DFT results

Task: estimate the PBEsol result for MgSnO2 (Imma) (+1.5% uniaxial strain along [010]).
Answer: calculated energy band gap 1.56 eV

Task: estimate the revPBE result for tetragonal CsO2 (#139) (under an applied pressure of 2 GPa).
Answer: ρ_0λ within the basal plane 24.13 10⁻¹⁶ Ω m² and ρλ along the c-axis 8.264 10⁻¹⁶ Ω m²

Q: What does SevenNet-0 (machine-learned potential) give for Sc2InN3 (#12) ((001) in-plane biaxial strain of -1.6%)?
A: The E_strained − E_unstrained is 6.615 meV/atom and the mean biaxial stress (tension positive) is -5.760 GPa.

Task: estimate the PBEsol result for BaSb2 (#11) (uniaxial strain ∥ [001]: +2.4%).
Answer: lattice parameter a 5.132 Å, b-axis lattice constant 4.382 Å, c 9.370 Å, volumetric mass density 6.132 g/cm^3, mean nearest-neighbor separation 3.116 Å and shortest bond length from Sb to its first coordination sphere 2.909 Å

Q: What does PBE give for Dy3Co2Ge3 (#63)?
A: The ΔH_f is -0.72 eV per atom.

Task: estimate the PBEsol result for Ge3Si11 (#160).
Answer: lattice parameter a 3.875 Å, c 66.38 Å, volumetric mass density 3.040 g/cm^3, mean nearest-neighbor separation 2.362 Å, shortest bond length from Ge to its first coordination sphere 2.380 Å and maximum first-shell bond length around germanium 2.445 Å

Q: What does r2SCAN give for KCo2In9 (#191)?
A: The average volume per atom is 23.4 A^3/atom.
As measured, KCo2In9 (P6/mmm) has a volume of 23.63 Å³/atom (293 K, diffraction).

Q: What does PBEsol+D3 give for CdHgSTe (P3m1) (+0.5% uniaxial strain along [0001])?
A: The E_strained − E_unstrained is 0.122 meV/atom and the uniaxial stress (tension positive) is 0.275 GPa.

Task: estimate the PET-MAD-S 1.6 (machine-learned potential) result for Hf2ZrCN2 (I4/mmm) (-1.6% biaxial strain in the (001) plane).
Answer: average volume per atom 11.8 A^3/atom

Q: What does PBE give for ordered Ge0.375Si0.625 (#8) (uniaxial strain ∥ [100]: +1.5%)?
A: The calculated lowest direct bandgap is 0.761 eV.

Q: What does PBEsol give for MnCoPb (#216) (lattice fixed to that of MnCoSb)?
A: The net magnetic moment μ is 1.13 μ_B/atom.

Q: What does GFN1-xTB (tight binding) give for TiC (#194) ((10-10) in-plane biaxial strain of +2%)?
A: The average volume per atom is 11.7 A^3/atom.
Experiment gives unstrained TiC (Fm-3m) a volume of 10.13 Å³/atom (diffraction).

Task: estimate the r2SCAN result for NiAs-type SnCu (P63/mmc) (+1% uniaxial strain along [0001]).
Answer: average DOS within approximately ±0.2 eV of the Fermi level 0.304 states/eV per atom, Fermi velocity averaged over the Fermi surface 11.60 10⁵ m/s, E_strained − E_unstrained 0.936 meV/atom and uniaxial stress (tension positive) 1.488 GPa

Q: What does PET-OMAD-S (machine-learned potential) give for ordered TaSi0.5Ge0.5 (#25) (remark: without LO-TO splitting)?
A: The maximum zone-center phonon frequency (no LO-TO splitting) is 382 cm^-1.

Q: What does PBEsol give for ordered Hf0.75Zr0.25O2 (#38) (uniaxial strain ∥ [100]: -1.6%) (remark: doubtful)?
A: The directional harmonic mean hole mass ⟨1/m_h*⟩⁻¹ is 1.142 m0.

Task: estimate the PET-OMat-S+D3(BJ) (machine-learned potential) result for AgAuS (#63) ((001) in-plane biaxial strain of +1.5%).
Answer: average volume per atom 19.9 A^3/atom